First-principles data

| Compound | Space group | Functional | Result | expt. |
|---|---|---|---|---|
| Pd2SeS3 | P-3m1, No. 164 | DFT (LDA) | density of states within about 0.4 eV of the Fermi level 0.358 states/eV per atom | - |
| Cu2ZnSnS4 | I-42m, No. 121 | DFT (PBEsol) | lowest optical phonon at the zone centre (negative if imaginary) 73.30 cm⁻¹; mean lattice thermal conductivity at 300 K 13.24 W/(m K); lattice thermal conductivity across the c axis at 300 K 13.73 W/(m K); lattice thermal conductivity along the c axis at 300 K 12.27 W/(m K); mean lattice thermal conductivity at 300 K with a single isotope of each element 13.54 W/(m K) | thermal conductivity = 3 W/(m K) (300 K, measured total conductivity of a poor electrical conductor) |